First-principles data

Th2PaO6 (thorium protactinium oxide) (space group I4/mmm, no. 139) | DFT (r2SCAN) | heat of formation -4.06 eV atom⁻¹
Ruddlesden-Popper Sr2TiO4 (space group I4/mmm), (001) surface | DFT (r2SCAN) | surface energy γ 0.76 J/m²
Zr6Cu16Al7 intermetallic (space group Fm-3m, no. 225) | DFT (r2SCAN) | heat of formation -0.39 eV atom⁻¹
SrZn2Sb2 (strontium zinc antimonide) (space group Pnma, no. 62) | hybrid DFT (HSE06) | computed band gap Eg 0.64 eV; vs expt.: SrZn2Sb2 (P-3m1): band gap = 0.27 eV (polycrystal, thermal gap from the Seebeck maximum)
LuPdGe2 (lutetium palladium germanide) (space group Immm, no. 71) | DFT (r2SCAN) | net magnetic moment μ 0.00 μ_B/atom
C2N2Ru (space group P-31m, no. 162) | DFT (r2SCAN) | density 3.91 g/cc | decomposition energy (negative if stable) 448 meV/atom | E_coh per atom 5.78 eV atom⁻¹
NbMn2Co4Al intermetallic (space group P4/mmm, no. 123) | DFT (r2SCAN) | cell volume per atom 12.4 Å³/atom
Al2CrSe4 (aluminum chromium selenide) (space group I4/m, no. 87) | DFT (r2SCAN) (remark: the magnetic order is undecided) | net magnetic moment μ 0.57 μ_B/atom
BiXeBr3 (space group Cmc21) | DFT (r2SCAN) | cell volume per atom 42.1 Å³/atom
AgGaSSe (space group Pna2_1, no. 33) | DFT (PBE) | cell volume per atom 23.9 Å³/atom
Bi2Br2HgO2 (space group I4/mmm, no. 139) | r²SCAN+rVV10 | heat of formation -1.06 eV atom⁻¹
CaMnSi2O6 (space group C2/c) | r²SCAN+U+rVV10 | net magnetic moment μ 0.00 μ_B/atom
MoPt2 intermetallic (space group Immm, no. 71) | DFT (PBE) | net magnetic moment μ 0.00 μ_B/atom
NaBeSb (sodium beryllium antimonide) (space group P6_3/mmc, no. 194) | DFT (r2SCAN) | cell volume per atom 23.2 Å³/atom; vs expt.: volume = 23.10 Å³/atom (diffraction)
TaSn2 intermetallic (space group Fddd, no. 70) | DFT (r2SCAN) | bulk modulus B 112 GPa
SrMgIn3 (space group I-4m2) | DFT (r2SCAN) | heat of formation -0.44 eV atom⁻¹
Ti2Ni5Pd intermetallic (space group Cmcm, no. 63) | DFT (PBE) | net magnetic moment μ 0.00 μ_B/atom
LaLu2BiO6 (lanthanum lutetium bismuth oxide) (space group Pmn2_1, no. 31) | DFT (PBE) | computed band gap Eg 3.23 eV
NdRh6InB2 (neodymium rhodium indium boride) (space group P4/mmm, no. 123) | DFT (r2SCAN) (remark: 4f moments left out; the magnetic order is undecided) | net magnetic moment μ 0.10 μ_B/atom
C2KMoO6 (space group R-3, no. 148) | DFT (r2SCAN) | density 3.29 g/cc | decomposition energy (negative if stable) 62 meV/atom | E_coh per atom 5.56 eV atom⁻¹
Li2MgMnN2 (lithium magnesium manganese nitride) (space group P4/nmm, no. 129) | DFT (r2SCAN) | cell volume per atom 10.6 Å³/atom
WRe5B2 (space group Amm2) | DFT (r2SCAN) | cell volume per atom 12.4 Å³/atom
TaFeB (tantalum iron boride) (space group P-62m, no. 189) | DFT (PBE) | net magnetic moment μ 0.06 μ_B/atom
PdCl3 (space group C2/m) | r²SCAN+rVV10 | net magnetic moment μ 0.00 μ_B/atom